Formula	System	Method	Computed band-gap energy [eV]	measured
cubic perovskite PbSnO₃	uniaxially strained by +1% along [001]	PBEsol	1.29	unstrained PbSnO3 (Fd-3m): band gap 2.8 eV (powder, UV-vis diffuse reflectance)